| compound | symmetry | system | method | remark | result | experimental value |
|---|---|---|---|---|---|---|
| hcp Mg | P63/mmc | +3% biaxial strain in the (10-10) plane | PBEsol | - | electron-phonon coupling constant λ 0.265; conduction-electron mean free path at 300 K 24.37 nm | unstrained Mg (P63/mmc): electron–phonon coupling constant = 0.35 (recommended thermodynamic lambda) |
| TiHfCAs | P4/mmm | - | SevenNet-0 (machine-learned potential) | - | elastic stiffness c44 55.17 GPa; ν<sub>H</sub> 0.309; longitudinal sound speed in the polycrystalline material 6.016 km/s; transverse sound velocity v<sub>t</sub> of the polycrystalline aggregate 3.163 km/s; Debye temperature from elastic constants 422.3 K | - |
| LaIr2Si2 | I4/mmm | - | PBE | - | calculated E<sub>gap</sub> 0.0 eV | LaIr2Si2 (P4/nmm): band gap = 0 eV (a metal, no gap) |
| 4H-Ag | P63/mmc | -3% biaxial strain in the (0001) plane | PET-OMat-S (machine-learned potential) | - | cell volume per atom 17 Å³/atom | unstrained Ag (P63/mmc): volume = 18.04 Å³/atom (diffraction) |
| rhombohedral PtGeO<sub>2</sub> | No. 166 | - | TPSS | doubtful: it includes the strain energy of another functional's geometry | formation energy -0.7 eV per atom | - |
| tetragonal Li<sub>2</sub>ClF | No. 123 | - | LDA | doubtful | harmonic mean of the directional hole effective masses 0.855 m₀ | - |
| CaMg3O4 | Pm-3m | - | PET-OMAD-S (machine-learned potential) | - | Debye temperature from elastic constants 832.8 K | - |
| tetragonal BGaP<sub>2</sub> | No. 115 | - | PBEsol | doubtful: the gap is so narrow that the bands may be inverted | electron effective mass m* 0.25 m₀ | - |
| tetragonal MoSiC<sub>2</sub> | No. 115 | - | PBEsol | - | bulk modulus B 216 GPa | - |
| cubic Ca<sub>2</sub>Si | No. 225 | - | PBEsol | - | G<sub>VRH</sub> 25.41 GPa; VRH-averaged elastic modulus E 62.63 GPa; elastic stiffness c11 85.26 GPa; elastic stiffness c12 15.86 GPa; elastic stiffness c44 20.59 GPa | - |
| B2 BePd | No. 221 | - | PBE | - | elastic stiffness c44 79.41 GPa; ħω_p (directional average) 7.068 eV; ρ × λ (directional average) 7.784 10⁻¹⁶ Ω m²; ν<sub>H</sub> 0.336; longitudinal sound speed in the polycrystalline material 5.563 km/s; transverse sound velocity v<sub>t</sub> of the polycrystalline aggregate 2.767 km/s | - |
| trigonal Ga<sub>2</sub>AlN<sub>3</sub> | No. 156 | - | r2SCAN | - | cell volume per atom 11 Å³/atom | - |
| tetragonal LaC<sub>2</sub> | No. 139 | -1% (001) biaxial strain | PBEsol | - | ρ<sub>0λ</sub> within the basal plane 13.64 10⁻¹⁶ Ω m²; ρ × λ parallel to the c axis 9.722 10⁻¹⁶ Ω m²; strain energy per atom 2.498 meV per atom; average in-plane stress (tensile positive) -2.478 GPa | - |
| cubic TiMo | No. 221 | - | PET-OMAD-S (machine-learned potential) | - | bulk modulus B 161 GPa | - |
| CrB-type NiB | - | - | PBEsol | - | average DOS within approximately ±0.2 eV of the Fermi level 0.284 states/eV per atom; Fermi velocity averaged over the Fermi surface 4.543 10⁵ m/s; ħω_p (directional average) 4.956 eV; ρ × λ (directional average) 10.81 10⁻¹⁶ Ω m² | - |
| zincblende ZnSe | - | - | PBEsol | - | harmonic mean of the directional hole effective masses 0.217 m₀ | hole mass = 0.6 m_e (zincblende) |
| tetragonal HfSiS<sub>4</sub> | No. 141 | - | PBEsol | - | Debye temperature from elastic constants 386.8 K | - |
| tetragonal PdSe | No. 131 | - | SCAN | - | cell volume per atom 22 Å³/atom | PdSe (P42/mbc): volume = 19.50 Å³/atom (153 K, diffraction) |
| B11 ZrAg | P4/nmm | - | r2SCAN | - | formation energy -0.1 eV per atom | - |
| cubic NbAu<sub>7</sub> | No. 229 | - | PBEsol | - | cell volume per atom 17 Å³/atom | - |
| B2 IrAl | - | pressure: 4 GPa | r2SCAN | - | room-temperature resistivity 3 μΩ·cm | - |
| 2H-SnS<sub>2</sub> | No. 164 | -0.5% (0001) biaxial strain | PBE+D3(BJ) | - | lattice parameter a 3.649 angstrom; unit-cell edge length c 5.821 angstrom; theoretical density 4.522 g/cm³; mean NN distance 2.578 angstrom; shortest bond length from S to its first coordination sphere 2.578 angstrom; distance from S to its farthest first-shell neighbor 2.578 angstrom | unstrained SnS2 (P-3m1): a = 3.651, c = 5.904 Å (single crystal, vapor transport, 750-700 C, X-ray diffraction), density = 4.5 g/cm³ (288 to 298 K) |
| BeZnS2 | P-4m2 | - | PET-OMat-S (machine-learned potential) | - | cell volume per atom 17 Å³/atom | - |
| trigonal InAl<sub>2</sub>As<sub>3</sub> | No. 156 | - | PBEsol | - | calculated direct band gap 0.793 eV | - |
| GaAl2PSb2 | Cm | - | LDA | doubtful: it includes the strain energy of another functional's geometry | formation energy -0.2 eV per atom | - |
| wurtzite BP | - | +1% uniaxial deformation along [0001] | RPBE | - | calculated E<sub>gap</sub> 1.2 eV | unstrained BP (F-43m): band gap = 2.0 eV (298 K) |
| rocksalt NaF | No. 225 | pressure: 1.5 GPa | r²SCAN+rVV10 | - | calculated direct band gap 7.547 eV | NaF (NaCl structure, Fm-3m) at ambient pressure: band gap = 11.6 eV |
| B2NP | Cm | +1.5% uniaxial strain along [010] | PBE+D3 | - | strain energy per atom 3.484 meV per atom; uniaxial stress σ (positive in tension) 7.851 GPa | - |
| CuRu3 | P4/mmm | - | PBE | - | elastic stiffness c13 197.4 GPa; elastic stiffness c33 304.2 GPa; elastic stiffness c44 163.8 GPa; ν<sub>H</sub> 0.288; longitudinal sound speed in the polycrystalline material 6.000 km/s; transverse sound velocity v<sub>t</sub> of the polycrystalline aggregate 3.272 km/s | - |
| hexagonal SiSn | No. 186 | +0.75% (0001) biaxial strain | GFN1-xTB (tight binding) | - | strain energy per atom 1.094 meV per atom; average in-plane stress (tensile positive) 0.837 GPa | - |
| B1 LiF | - | pressure: 3 GPa | r2SCAN | - | cell volume per atom 8 Å³/atom | LiF (Fm-3m) at ambient pressure: volume = 8.17 Å³/atom (diffraction) |
| cubic NaLi<sub>7</sub>Se<sub>4</sub> | No. 215 | - | HSE06 | doubtful: it includes the strain energy of another functional's geometry | alloy formation enthalpy from the Fm-3m parent compounds Li<sub>2</sub>Se and Na<sub>2</sub>Se 26.26 meV per atom | - |